DFT (PBEsol) run on B1 ZnO finished: volume = 9.7 Å³ per atom [observed: ZnO (P63mc): volume 11.90 Å³/atom (293 K, diffraction)]
PET-OMat-S (machine-learned potential) run on AuLi3Br4 in I4/mmm finished: volume = 22.4 Å³ per atom
DFT (r2SCAN) run on Pt6GeSi2 in P-6 finished: volume = 14.9 Å³ per atom
DFT-LDA run on RhSb3 in Im-3, (001)-plane biaxial strain: +1.2% finished: volume = 24.8 Å³ per atom [observed: unstrained RhSb3 (Im-3): volume 24.59 Å³/atom (diffraction)]
DFT (PBEsol) run on Al3TiHfC4 in P-6m2 finished: volume = 11.1 Å³ per atom
DFT (PBEsol) run on TiWO4 in Pmmm, (100)-plane biaxial strain: +1.5% finished: volume = 11.0 Å³ per atom
DFT (PBEsol) run on FeSi-type CoSi finished: volume = 10.5 Å³ per atom
DFT (PBEsol) run on NaCl-type SnS finished: volume = 23.6 Å³ per atom [observed: volume 24.39 Å³/atom (diffraction)]
PBE+U run on CoMnFeO4 in C2/c finished: volume = 11.1 Å³ per atom
DFT (r2SCAN) run on ZrSiO4 in P21/c finished: volume = 10.0 Å³ per atom [observed: ZrSiO4 (I41/amd): volume 10.95 Å³/atom (diffraction)]
DFT (PBE) run on Cd7S2Se5 in Immm, Immm site ordering, fraction of unlike pairs = 48% finished: volume = 22.8 Å³ per atom
PET-OMAD-S (machine-learned potential) run on Ti2ZrHfO8 in Cm, uniaxial strain ε = -1% along [010] finished: volume = 13.1 Å³ per atom
r²SCAN+D3(BJ) run on InS in P63/mmc finished: volume = 26.5 Å³ per atom [observed: InS (Pnnm): volume 23.29 Å³/atom (diffraction)]
r²SCAN+rVV10 run on Ga3InSe3S in P3m1, uniaxial strain ε = +1.5% along [0001] finished: volume = 25.3 Å³ per atom
DFT (PBE) run on Pb2SbNbO6 in Amm2, +2% biaxial strain in the (010) plane finished: volume = 19.9 Å³ per atom
DFT (r2SCAN) run on zinc-blende CdS in F-43m, uniaxial strain ε = +1.5% along [001] finished: volume = 25.5 Å³ per atom [observed: unstrained CdS (F-43m): volume 24.81 Å³/atom (diffraction)]
DFT (PBEsol) run on ZrHfN2 in Pmmn, (001)-plane biaxial strain: +2% finished: volume = 11.9 Å³ per atom
DFT (PBEsol) run on CoPt2Cu in R-3m finished: volume = 13.2 Å³ per atom
optB88-vdW run on GeHf5N8 in Pm finished: volume = 15.2 Å³ per atom
DFT (PBE) run on ZrHfO4 in Pc finished: volume = 11.4 Å³ per atom
PET-OMat-S (machine-learned potential) run on GeSiC in Imm2, (001)-plane biaxial strain: +2% finished: volume = 14.8 Å³ per atom
WC run on 4H diamond (C) in P63/mmc finished: volume = 5.7 Å³ per atom [observed: C (Fd-3m): volume 5.67 Å³/atom (323 K, diffraction)]
PET-OMAD-S (machine-learned potential) run on Cd3MgS2Se2 in P3m1 finished: volume = 25.9 Å³ per atom
DFT (r2SCAN) run on Ti3NbO8 in Pmm2, (010)-plane biaxial strain: -1.2% finished: volume = 17.3 Å³ per atom